First-principles data

CaAu3Al7 in R-3c by r2SCAN → shear modulus 48.9 GPa, Young's modulus 126 GPa, Poisson ratio 0.29, density 6.86 g/cm³, hydrostatic bulk modulus 101 GPa, universal anisotropy index 0.37
K2NiF4-type Sr₂VO₄ by r2SCAN+U → shear modulus 73.2 GPa, Young's modulus 185 GPa, Poisson ratio 0.26, density 5.14 g/cm³, hydrostatic bulk modulus 129 GPa, universal anisotropy index 0.13 [expt.: bulk modulus = 135 GPa (powder, Vinet fit)]
YMgPt₄Si₂ in Amm2 by r2SCAN → shear modulus 57.3 GPa, Young's modulus 154 GPa, Poisson ratio 0.34, density 11.9 g/cm³, hydrostatic bulk modulus 157 GPa, universal anisotropy index 1.2
Na₄Mn₂(P₂O₇)F₆ in P2/c by r2SCAN+U → shear modulus 22.7 GPa, Young's modulus 59.9 GPa, Poisson ratio 0.32, density 3.20 g/cm³, hydrostatic bulk modulus 52.1 GPa, universal anisotropy index 1.5
Y₂AgIn₃ in Pmm2 by r2SCAN → shear modulus 41.1 GPa, Young's modulus 103 GPa, Poisson ratio 0.25, density 7.15 g/cm³, hydrostatic bulk modulus 67.7 GPa, universal anisotropy index 0.18
Cr₂As₃ in C2/m by r2SCAN → shear modulus 60.8 GPa, Young's modulus 147 GPa, Poisson ratio 0.21, density 6.33 g/cm³, hydrostatic bulk modulus 84.6 GPa, universal anisotropy index 0.90
strontium boride in Pm-3m by r2SCAN → shear modulus 120 GPa, Young's modulus 285 GPa, Poisson ratio 0.19, density 3.44 g/cm³, hydrostatic bulk modulus 153 GPa, universal anisotropy index 1.2 [expt.: density = 3.39 g/cm³]
Sc₅PdCu₄ in P4/mmm by r2SCAN → shear modulus 43.6 GPa, Young's modulus 114 GPa, Poisson ratio 0.31, density 5.67 g/cm³, hydrostatic bulk modulus 101 GPa, universal anisotropy index 0.13
GeB3 in Imma by r2SCAN → shear modulus 132 GPa, Young's modulus 308 GPa, Poisson ratio 0.16, density 4.10 g/cm³, hydrostatic bulk modulus 152 GPa, universal anisotropy index 0.05
PdCuSb2 in P-3m1 by r2SCAN → shear modulus 28.7 GPa, Young's modulus 78.5 GPa, Poisson ratio 0.37, density 8.57 g/cm³, hydrostatic bulk modulus 98.4 GPa, universal anisotropy index 0.53
9R-BaRuO3 in R-3m by r2SCAN → shear modulus 51.5 GPa, Young's modulus 134 GPa, Poisson ratio 0.30, density 6.88 g/cm³, hydrostatic bulk modulus 114 GPa, universal anisotropy index 0.58
Hf₃AlB₈ in P6/mmm by r2SCAN → shear modulus 167 GPa, Young's modulus 405 GPa, Poisson ratio 0.21, density 9.39 g/cm³, hydrostatic bulk modulus 232 GPa, universal anisotropy index 1.4
Ca₂Pd₂Pt₂As₃ in I-4m2 by r2SCAN → shear modulus 30.8 GPa, Young's modulus 84.4 GPa, Poisson ratio 0.37, density 8.50 g/cm³, hydrostatic bulk modulus 108 GPa, universal anisotropy index 0.17
Zr₆C₃O₂ in C2/m by r2SCAN → shear modulus 117 GPa, Young's modulus 291 GPa, Poisson ratio 0.25, density 6.74 g/cm³, hydrostatic bulk modulus 192 GPa, universal anisotropy index 0.02
ScCuSi₃ in P2/m by r2SCAN → shear modulus 67.5 GPa, Young's modulus 169 GPa, Poisson ratio 0.25, density 4.04 g/cm³, hydrostatic bulk modulus 110 GPa, universal anisotropy index 0.40
Ni₃Se₈ in R-3 by r2SCAN → shear modulus 40.5 GPa, Young's modulus 99.9 GPa, Poisson ratio 0.23, density 6.30 g/cm³, hydrostatic bulk modulus 62.4 GPa, universal anisotropy index 0.04
SrZnGe₂ in Cmcm by r2SCAN → shear modulus 30.9 GPa, Young's modulus 78.5 GPa, Poisson ratio 0.27, density 5.61 g/cm³, hydrostatic bulk modulus 56.5 GPa, universal anisotropy index 1.3
Zr₂AgN in Cmcm by r2SCAN → shear modulus 68.8 GPa, Young's modulus 178 GPa, Poisson ratio 0.30, density 7.78 g/cm³, hydrostatic bulk modulus 143 GPa, universal anisotropy index 1.0
Cd₂Sn₂As₃P in C2 by r2SCAN+rVV10 → shear modulus 26.8 GPa, Young's modulus 70.0 GPa, Poisson ratio 0.31, density 5.47 g/cm³, hydrostatic bulk modulus 60.0 GPa, universal anisotropy index 0.77
CuCd₂GaTe₄ in I-42m by r2SCAN+rVV10 → shear modulus 18.7 GPa, Young's modulus 49.7 GPa, Poisson ratio 0.33, density 5.90 g/cm³, hydrostatic bulk modulus 49.0 GPa, universal anisotropy index 0.76
SrYAgTe₂S in Cmcm by r2SCAN+rVV10 → shear modulus 28.9 GPa, Young's modulus 72.6 GPa, Poisson ratio 0.26, density 5.75 g/cm³, hydrostatic bulk modulus 49.3 GPa, universal anisotropy index 0.09
MnRu₆Ga₅ in Cmmm by r2SCAN → shear modulus 111 GPa, Young's modulus 285 GPa, Poisson ratio 0.29, density 10.4 g/cm³, hydrostatic bulk modulus 224 GPa, universal anisotropy index 0.31
SrMgAuZn₂ in Imm2 by r2SCAN → shear modulus 20.9 GPa, Young's modulus 55.7 GPa, Poisson ratio 0.33, density 6.65 g/cm³, hydrostatic bulk modulus 54.4 GPa, universal anisotropy index 0.60
Cr3Rh4Ge in I4/mmm by r2SCAN → shear modulus 98.9 GPa, Young's modulus 254 GPa, Poisson ratio 0.29, density 9.74 g/cm³, hydrostatic bulk modulus 197 GPa, universal anisotropy index 0.96